First-principles data

compound, symmetry, case, functional, remark, result, lab value
NaBaCdAs, "P4/nmm, #129", -, PET-OMat-S (machine-learned potential), without LO-TO splitting, highest zone-center phonon frequency 140 cm-1, -
CsKUBr6, "F-43m, #216", -, r²SCAN-L, -, net magnetic moment 0.22 μB/atom, -
NiAuCuIn, "F-43m, #216", -, PET-OMat-S (machine-learned potential), -, volume 15.2 Å³/atom, -
Cu4PdSn, "C2, #5", -, MACE-MPA-0 (machine-learned potential), -, lowest optical phonon at the zone centre (negative if imaginary) 72.38 cm⁻¹, -
Ag2HgPbS2Te2, "Aem2, #39", -, MS0, doubtful, refractive index at 589 nm 2.801, -
vanadium(IV) telluride, "Pa-3, #205", -, r²SCAN+rVV10, -, bulk modulus 62 GPa, -
AgCo8, I4/mmm, -, PBEsol+DMFT, -, largest lasting moment of a d shell in the paramagnet 0.917 μB; largest instantaneous moment of a d shell 1.650 μB; mass enhancement of the quasiparticles 2.417, -
scandium digermanate, "C2/m, #12", under an applied pressure of 9 GPa, DFT (PBEsol), -, shear modulus (Hill average) 54.01 GPa; Young's modulus (Hill average) 146.0 GPa; Poisson's ratio (Hill average) 0.352; longitudinal speed of sound in a polycrystal 7.273 km/s; transverse speed of sound in a polycrystal 3.477 km/s, -
Cr3Rh13, "Amm2, #38", under an applied pressure of 8 GPa, r2SCAN meta-GGA, -, net magnetic moment 0.29 μB/atom, -
ilmenite-type magnesium metagermanate, "R-3, #148", uniaxially strained by -1.5% along [1-100], rigid-ion Morse (force field), -, volume 9.9 Å³/atom, unstrained MgGeO3 (R-3): volume = 9.67 Å³/atom (diffraction)
MnNi4, "I4/m, #87", -, DFT (PBEsol), -, lattice constant a 5.534 Å; lattice constant c 3.520 Å; density 8.925 g/cm³; mean distance to the nearest neighbour 2.444 Å, -
Nb3VC3, "R3m, #160", -, MACE-MPA-0 (machine-learned potential), -, volume 11.9 Å³/atom, -